DFT results

Hg3S2Se(11-20) surface (P3m1), slab thickness = 8.4 Å by GGA-PBEsol (remark: doubtful: the cells may differ in a second way, such as a distortion that only some of them made, so their differences needn't come from the stated change) → calculated smallest direct gap 0.650 eV
AgCuGeSe3 (Cc) by r²SCAN (remark: doubtful: the gap is so narrow that the bands may be crossed or inverted) → calculated smallest direct gap 0.149 eV
ordered In0.25Al0.75P (Cm) by r²SCAN → calculated smallest direct gap 2.150 eV
LaSbP2(0 1 0) surface (Cm), slab thickness = 4.0 Å by LAK (remark: doubtful: the cells may differ in a second way, such as a distortion that only some of them made, so their differences needn't come from the stated change) → calculated smallest direct gap 0.725 eV
lead tin oxide Pb3SnO6 (R-3), (11-20) facet, slab thickness = 5.9 Å by r²SCAN → calculated smallest direct gap 1.574 eV
barium hexafluorostannate (BaSnF6) (Fm-3m), (0 0 1) facet, slab thickness = 4.5 Å by HSE → calculated smallest direct gap 7.729 eV
magnesium yttrium hafnium oxide MgY2HfO6 (P2_1/c), (0 1 0) facet, slab thickness = 8.5 Å by HSE → calculated smallest direct gap 4.502 eV
K2CdO2 (Pbcn), (010) surface, 12.3 Å film by GGA-PBEsol → calculated smallest direct gap 1.231 eV
zirconium tungstate (ZrW2O8) (P-3m1) by HSE06+D3(BJ) → calculated smallest direct gap 4.931 eV, hole mass (harmonic mean over directions) 2.822 m_e; vs measured: ZrW2O8 (P213): optical gap = 4.0 eV (at an unstated temperature)
francium tin arsenide FrSnAs (P6_3mc) by HSE → calculated smallest direct gap 0.618 eV, hole mass (harmonic mean over directions) 0.219 m_e
sodium silver chloride NaAg2Cl3 (I4/mmm), (1 0 0) facet, slab thickness = 3.9 Å by r²SCAN → calculated smallest direct gap 2.781 eV
InGa2As2Sb(1 0 0) surface (I-4m2), slab thickness = 4.2 Å by GGA-PBEsol → calculated smallest direct gap 0.800 eV